Computed values

Crystal & Symmetry & Case & Theory & Remark & Result & lab value \\
\hline
Li$_{3}$SrScTe$_{4}$ & P-43m, no. 215 & - & PBE & doubtful & mean electron mass 1.14 m_e & - \\
YAlO$_{3}$ (yttrium orthoaluminate) & P6$_{3}$/mmc, no. 194 & keeping the YScO$_{3}$ lattice & PBE & - & mean distance to the nearest neighbour 2.056 Å; mean distance from the Al site to its 5 nearest neighbours 2.020 Å & - \\
WZ indium phosphide & - & - & PBE & - & bulk modulus 59 GPa & InP (F-43m): bulk modulus = 71 GPa (from measured elastic constants) \\
MnSiO$_{3}$ (manganese metasilicate) & R-3, no. 148 & - & LDA+U & - & largest spin moment on one atom 4.090 μB & - \\
SnGe$_{4}$S$_{3}$Te$_{2}$ & R3m, no. 160 & -3% uniaxial deformation along [1-100] & rev-vdW-DF2 & - & energy relative to the unstrained cell 4.421 meV/atom; uniaxial stress, positive in tension -1.951 GPa & - \\
hexagonal close-packed rhenium & - & - & EAM (force field) & - & shear modulus (Hill average) 168.9 GPa; Young's modulus (Hill average) 441.6 GPa; elastic constant C11 611.7 GPa; elastic constant C12 299.7 GPa; elastic constant C13 234.0 GPa; elastic constant C33 681.4 GPa & shear modulus = 179 GPa (hcp, 298 K), Young's modulus = 466 GPa (hcp), C11 = 616 GPa (single crystal), C12 = 270 GPa (single crystal, 298 K, adiabatic), C13 = 206 GPa (single crystal, 298 K), C33 = 682.7 GPa (single crystal, 300 K) \\
fluorite-type SiO2 & Fm-3m & - & GW (G0W0@PBE) & - & calculated smallest direct gap 3.521 eV & SiO2 (P42/mnm): optical gap = 8.75 eV (single crystal, 290 K, optical absorption threshold) \\
zinc-blende gallium antimonide & F-43m, no. 216 & - & TPSS & - & volume 29 Å³/atom & - \\
MgCdZn$_{2}$Te$_{4}$ & Pm, no. 6 & (001) in-plane biaxial strain of -2.25% & PBE & - & calculated band gap 1.1 eV & - \\
cubic lead titanate & - & starting from the Pm-3m structure & SevenNet-l3i5 (machine-learned potential) & - & energy of formation -2.3 eV/atom & PbTiO3 (distorted CaTiO3 type, P4mm): formation enthalpy = -286.5 kcal/mol, or -2.485 eV/atom (298 K) \\
SrPbNb$_{2}$O$_{6}$ & P4/mmm, no. 123 & (001) in-plane biaxial strain of +2% & optB88-vdW & - & volume 14 Å³/atom & - \\
Ta$_{3}$PtSi$_{4}$ & Pm, no. 6 & - & vdW-DF & - & density of states within about 0.2 eV of the Fermi level 0.496 states/eV per atom & - \\
Ti2IrPdSi4 & Pm & +0.75% uniaxial strain along [010] & r2SCAN & - & lattice constant a 4.775 Å; lattice constant b 3.926 Å; lattice constant c 6.301 Å; density 7.238 g/cm³; mean distance to the nearest neighbour 2.467 Å; shortest distance from Ir to its first shell of neighbours 2.406 Å & - \\
Fe$_{13}$Mn$_{3}$ & P4/mmm, no. 123 & (001) in-plane biaxial strain of -1.5% & MACE-MPA-0 (machine-learned potential) & - & volume 11 Å³/atom & - \\
cubic La2O3 & Ia-3 & +1.6% biaxial strain in the (111) plane & PET-MAD-S 1.6 (machine-learned potential) & - & energy relative to the unstrained cell 4.715 meV/atom; mean in-plane stress, positive in tension 2.560 GPa & - \\
In$_{2}$SeS & R3m, no. 160 & - & PBE+D3(BJ) & - & elastic constant C13 13.28 GPa; elastic constant C33 35.28 GPa; elastic constant C44 10.89 GPa & - \\
In$_{4}$NPAs$_{2}$ & P-42m, no. 111 & P = 2 GPa & optB88-vdW & doubtful & density of states within about 0.2 eV of the Fermi level 0.067 states/eV per atom & - \\
HfTiGe2Si2 & C2 & +0.8% uniaxial strain along [001] & r2SCAN & - & density of states within about 0.2 eV of the Fermi level 0.324 states/eV per atom; energy relative to the unstrained cell 0.900 meV/atom; uniaxial stress, positive in tension 2.357 GPa & - \\
WMo$_{2}$N$_{3}$ & P-6m2, no. 187 & - & PET-MAD-S 1.6 (machine-learned potential) & - & shear modulus (Hill average) 173.8 GPa; Young's modulus (Hill average) 438.4 GPa; elastic constant C11 470.8 GPa; elastic constant C12 204.6 GPa; elastic constant C13 210.1 GPa; elastic constant C33 575.5 GPa & - \\
Ba$_{2}$Sc$_{2}$MnO$_{6}$ & I4/mmm, no. 139 & - & PBEsol & - & net moment 0.3 μB/atom & - \\
SiSn & Cm, no. 8 & +0.75% uniaxial deformation along [010] & LDA & - & density of states within about 0.2 eV of the Fermi level 0.064 states/eV per atom; energy relative to the unstrained cell 0.448 meV/atom; uniaxial stress, positive in tension 0.723 GPa & - \\
CdZnTeSe & R3m, no. 160 & - & HSE06@PBE & - & calculated band gap 1.5 eV & - \\
Al$_{2}$PAs & P3m1, no. 156 & - & GFN1-xTB (tight binding) & - & volume 21 Å³/atom & - \\
Hf$_{5}$ZrCN$_{5}$ & Cm, no. 8 & -0.8% uniaxial deformation along [001] & PBEsol & - & volume 12 Å³/atom & - \\
Al$_{4}$Sb$_{3}$Bi & Pmm2, no. 25 & - & PBEsol & - & density 4.726 g/cm³; mean distance to the nearest neighbour 2.680 Å; lattice constant a 4.392 Å; lattice constant b 8.787 Å; lattice constant c 6.211 Å; mean distance from the Al site to its 4 nearest neighbours 2.690 Å & - \\
Hg$_{5}$S$_{3}$Se$_{2}$ & Cm, no. 8 & - & PET-OMat-S (machine-learned potential) & - & lowest optical phonon at the zone centre (negative if imaginary) 23.37 cm⁻¹ & - \\
Nb$_{2}$CN & P4/nmm, no. 129 & - & AM05 & - & density of states within about 0.2 eV of the Fermi level 0.427 states/eV per atom & - \\
Cu$_{6}$TaVSe$_{8}$ & P-4m2, no. 115 & (001) in-plane biaxial strain of +2% & PBEsol & - & lattice constant a 8.018 Å; lattice constant c 5.515 Å; density 5.830 g/cm³; mean distance to the nearest neighbour 2.396 Å; shortest distance from Cu to its first shell of neighbours 2.392 Å; longest distance from Cu to its first shell of neighbours 2.451 Å & - \\
Pb$_{2}$ZrTiO$_{6}$ (PZT 50/50) & P4/mmm, no. 123 & P = 5 GPa, initial space group P4/mmm & MACE-MPA-0 (machine-learned potential) & - & volume 13 Å³/atom & - \\
FePdNiPt & P4/mmm & - & PBEsol & - & lattice constant a 3.775 Å; lattice constant c 7.325 Å; density 13.23 g/cm³; mean distance to the nearest neighbour 2.573 Å & - \\
Al4P2AsSb & R3m & - & MACE-MPA-0+D3(BJ) (machine-learned potential) & - & shear modulus (Hill average) 34.41 GPa; Young's modulus (Hill average) 91.14 GPa; elastic constant C11 139.6 GPa; elastic constant C12 62.50 GPa; elastic constant C13 55.84 GPa; elastic constant C33 150.9 GPa & - \\
MgLiBi & F-43m & - & PBEsol & - & volume 23 Å³/atom & - \\